DFT results

r²SCAN+D3(BJ) run on Sc₂In₂GaN₅ in C2/m, no. 12 finished: calculated smallest direct gap = 1.996 eV
mBEEF run on Rb₂LiYF₆ in Fm-3m, no. 225 finished: calculated smallest direct gap = 8.325 eV
PBE0 run on HgZn₅Se₆ in P3m1, no. 156, on the lattice of HgZn5S6 finished: calculated smallest direct gap = 2.420 eV
HSE06 run on In₃AlSb₄ in Pm, no. 6 finished: calculated smallest direct gap = 0.717 eV
GW (G0W0 from HSE06) run on Ga₂BP₃ in P3m1, no. 156, +2.4% uniaxial strain along [0001] finished: calculated smallest direct gap = 2.049 eV
M08-HX run on KRb₃Cl₄F₄ in Amm2, no. 38 finished: calculated smallest direct gap = 7.843 eV
HSE06 run on corundum-type Ga₂O₃, +2% biaxial strain in the (10-10) plane finished: calculated smallest direct gap = 4.419 eV; vs observed: unstrained Ga2O3 (α (corundum), R-3c): smallest direct gap 5.3 eV
DSH run on Mg₂Cd₂HgSeTe₄ in Cm, no. 8, -3% biaxial strain in the (010) plane finished: calculated smallest direct gap = 1.896 eV
PBEsol run on SnHfSiGeO₇ in P1, no. 1 finished: calculated smallest direct gap = 3.009 eV
HSE06 run on Be₃ZnO₄ in I-42m, no. 121 finished: calculated smallest direct gap = 6.325 eV
HSE06 run on CaOF in C2/m, no. 12 finished: calculated smallest direct gap = 6.277 eV
TPSSh run on stannite Cu₂CdSnSe₄, -3.6% biaxial strain in the (100) plane, other dimensions held finished: calculated smallest direct gap = 0.439 eV; vs observed: unstrained Cu2CdSnSe4 (I-42m): band gap 0.96 eV
evGW0@r²SCAN run on K₄H₂ClBr in P2/m, no. 10, at 2 GPa finished: calculated smallest direct gap = 7.210 eV
r²SCAN+D3(BJ) run on InGaAl₄Sb₆ in P3m1, no. 156 finished: calculated smallest direct gap = 0.463 eV
HSE06 run on ZnCdSn₂P₂As₂ in C2, no. 5, +3% uniaxial strain along [001] finished: calculated smallest direct gap = 0.792 eV, energy relative to the unstrained cell = 4.259 meV/atom, uniaxial stress, positive in tension = 1.845 GPa
HSE06 run on CsRbNa₂S₂ in P4mm, no. 99 finished: calculated smallest direct gap = 3.407 eV